| Crystal | Symmetry | System | Method | Remark | Result | measured |
|---|---|---|---|---|---|---|
| Ga3AlO6 | R3 | +1% biaxial strain in the (0001) plane | GGA-PBE | - | calculated band gap 2.87 eV | Al0.5Ga1.5O3 (alloy, monoclinic beta, C2/m): band gap = 5.15 eV (film, XPS energy loss onset) |
| LiAlMn4Se8 | F-43m, #216 | - | SevenNet-l3i5 (machine-learned potential) | not the ground state | volume 21.8 Å³ per atom | - |
| Ga4AsP3 | P-43m, #215 | - | GGA-PBEsol | - | calculated band gap 1.15 eV | GaP0.75As0.25 (alloy, F-43m): band gap = 2.12 eV (300 K, indirect, single-crystal epitaxial film, optical measurement) |
| SrSbSe3 | R-3, #148 | - | PBE+D3(BJ) | - | calculated band gap 1.23 eV | - |
| NbMoSi4 | Cmme, #67 | - | GGA-PBE | - | formation energy -0.47 eV per atom | - |
| BiSbSeTe2 | C2/m | - | LDA | - | calculated band gap 0.00 eV | - |
| ZrSi3O8 | P3m1, #156 | - | GGA-PBE | - | formation energy -2.86 eV per atom | - |
| Ti2VC2N | I4mm | - | GGA-PBEsol | - | lattice constant a 2.968 Å; lattice constant c 12.69 Å; density 5.490 g/cm³; mean distance to the nearest neighbour 2.086 Å | - |
| Pt3Ni3Ge2Si | Pm, #6 | -3% biaxial strain in the (001) plane | GGA-PBEsol | - | longest distance from Ge to its first shell of neighbours 2.788 Å; strain normal to the (001) plane 3.979 % | - |
| fluorite-type Al2Cu | Fm-3m | -1% biaxial strain in the (001) plane | GGA-PBEsol | without LO-TO splitting | highest zone-center phonon frequency 303 cm⁻¹ | - |
| MgCd2Mn3Te6 | P4/mmm, #123 | - | GGA-PBEsol | - | calculated band gap 0.00 eV | - |
| Mg3ZnO4 | Pm-3m, #221 | - | r²SCAN | - | lowest optical phonon at the zone centre (negative if imaginary) 190.4 cm⁻¹; mean electronic relative permittivity 3.434; long-wavelength refractive index (mean over directions) 1.853; birefringence (extraordinary less ordinary index) 0.000 | - |
| HZO | Cmmm, #65 | +3% uniaxial strain along [001] | HSE06@PBE | - | calculated smallest direct gap 5.539 eV | - |
| Hf2TiSe6 | Immm, #71 | - | GGA-PBE | - | volume 22.7 Å³ per atom | - |
| MgCd2Hg3Se6 | P3m1, #156 | +2% uniaxial strain along [1-100] | PET-OMat-S (machine-learned potential) | - | volume 30.0 Å³ per atom | - |
| Cr6PAs5 | R32, #155 | - | r²SCAN | - | density of states within about 0.4 eV of the Fermi level 0.469 states/eV per atom; spin polarisation near the Fermi level 34.33 %; largest spin moment on one atom 2.838 μB | - |